First-principles data

* P$_{3}$Sn (space group No. 166): DFT (PBEsol) formation energy -0.06 eV per atom
* delta-H$_{2}$Ti, (001)-plane biaxial strain: +2%: PET-MAD-S 1.6 (machine-learned potential) volume 7.3 Å³ per atom; vs experiment: unstrained H2Ti (Fm-3m): volume 7.42 Å³/atom (diffraction)
* IrLaSi$_{3}$ (space group No. 107), (001)-plane biaxial strain: +1%: DFT (PBE) volume 18.5 Å³ per atom; vs experiment: unstrained IrLaSi3 (I4mm): volume 17.99 Å³/atom (diffraction)
* MoP (space group No. 187), +1.6% strain applied along the [0001] axis: r2SCAN meta-GGA phonon-limited resistivity at 300 K 11.6 μΩ cm